rock-salt RbCl (Fm-3m) | PBEsol | average volume per atom 35.0 A^3/atom; vs experiment: volume = 35.63 Å³/atom (diffraction)
MgY2Te4 (P-6m2), +2% biaxial strain in the (0001) plane | MACE-MPA-0 (machine-learned potential) | average volume per atom 42.3 A^3/atom
NbZrF<sub>6</sub> (Fm-3m, cubic), +1.5% biaxial strain in the (001) plane | PBEsol | average volume per atom 18.0 A^3/atom
Pt<sub>3</sub>CoGeSi<sub>3</sub> (Pm, monoclinic), -2% biaxial strain in the (010) plane | vdW-DF-cx | average volume per atom 14.4 A^3/atom
hexagonal VBaSe<sub>3</sub> (P6<sub>3</sub>/mmc, hexagonal), no spin | PBE | average volume per atom 25.1 A^3/atom; vs experiment: VBaSe3 (P63/mmc): volume = 24.87 Å³/atom (diffraction)
TiCoNiSi6 (P3m1), +1% uniaxial strain along [11-20] | PBE | average volume per atom 14.3 A^3/atom
TiMoN (I-4m2), -1.6% biaxial strain in the (001) plane | PBE | average volume per atom 11.9 A^3/atom
ordered Cd<sub>0.5</sub>Zn<sub>0.5</sub>F<sub>2</sub> (Cmmm, orthorhombic), at 9 GPa | PBEsol+D3 | average volume per atom 12.3 A^3/atom
NbSiC<sub>2</sub> (P3m1, trigonal), P3m1 order with 12% unlike pairs | PET-OMAD-S (machine-learned potential) | average volume per atom 12.2 A^3/atom
PbHgSTe (R3m, rhombohedral) | LDA | average volume per atom 32.5 A^3/atom
ordered Sc<sub>0.5</sub>Al<sub>0.5</sub>N (R-3m, rhombohedral) | LDA | average volume per atom 9.5 A^3/atom
YGaN2 (P4/mmm), at 3 GPa | PBEsol | average volume per atom 12.2 A^3/atom
CaLaTi2O6 (Fm-3m), at 1.5 GPa | PBE+U+SOC | average volume per atom 12.0 A^3/atom
rock-salt SnSe (Fm-3m) | PBEsol | average volume per atom 26.3 A^3/atom; vs experiment: volume = 27.27 Å³/atom (diffraction)
Al<sub>4</sub>Ga<sub>3</sub>PAs<sub>6</sub> (Cm, monoclinic), -2% biaxial strain in the (100) plane | GFN1-xTB (tight binding) | average volume per atom 21.9 A^3/atom
In3Ga3NAs5 (Pm), +1.6% uniaxial strain along [001] | LDA | average volume per atom 22.7 A^3/atom
Li<sub>2</sub>HOI (Pnma, orthorhombic) | SevenNet-l3i5 (machine-learned potential) | average volume per atom 19.8 A^3/atom; vs experiment: volume = 19.12 Å³/atom (diffraction)
ordered Hf<sub>0.5</sub>Zr<sub>0.5</sub>O<sub>2</sub> (I4<sub>1</sub>/a, tetragonal) | PBEsol | average volume per atom 10.9 A^3/atom
ordered Ga<sub>0.5</sub>Al<sub>1.5</sub>O<sub>3</sub> (R-3, rhombohedral), R-3 order with 12% unlike pairs | PBEsol | average volume per atom 8.9 A^3/atom
MoTiN2 (P4/mmm) | rev-vdW-DF2 | average volume per atom 9.9 A^3/atom
ordered Zr<sub>0.5</sub>Ti<sub>0.5</sub>Si (Pmc2<sub>1</sub>, orthorhombic), +0.5% uniaxial strain along [001] | PBEsol | average volume per atom 16.1 A^3/atom
MoNbTa<sub>2</sub>C<sub>3</sub> (R3m, rhombohedral), at 10 GPa | PBE | average volume per atom 11.8 A^3/atom
WO2 (P63/mmc) | r2SCAN+rVV10 | average volume per atom 11.3 A^3/atom; vs experiment: WO2 (P21/c): volume = 11.09 Å³/atom (diffraction)
Be<sub>2</sub>Li<sub>2</sub>AsSb (P-6m2, hexagonal) | PET-MAD-S 1.6 (machine-learned potential) | average volume per atom 17.7 A^3/atom
NbSSe (R3m, rhombohedral) | rVV10 | average volume per atom 21.5 A^3/atom
dolomite MgCaC<sub>2</sub>O<sub>6</sub> | PBEsol | average volume per atom 10.6 A^3/atom; vs experiment: volume = 10.67 Å³/atom (297 K, diffraction)
AlCo<sub>2</sub>Ti (P4/mmm, tetragonal), +2% biaxial strain in the (001) plane | PBE | average volume per atom 12.6 A^3/atom
FePt3Pd2 (Pmmm) | PBE | average volume per atom 15.0 A^3/atom
Zn<sub>2</sub>CaP<sub>2</sub> (P-3m1, trigonal), +2% biaxial strain in the (0001) plane | PBEsol | average volume per atom 19.1 A^3/atom; vs experiment: unstrained Zn2CaP2 (P-3m1): volume = 19.31 Å³/atom (diffraction)
CuNi<sub>3</sub>Co<sub>4</sub> (Pmmm, orthorhombic) | PET-OMat-S (machine-learned potential) | average volume per atom 11.0 A^3/atom
GaInAsSb (R3m, rhombohedral), +3.6% biaxial strain in the (0001) plane | MACE-MPA-0 (machine-learned potential) | average volume per atom 31.7 A^3/atom
CrMoN2 (P-3m1), +0.75% uniaxial strain along [1-100] | PET-OMat-S (machine-learned potential) | average volume per atom 9.3 A^3/atom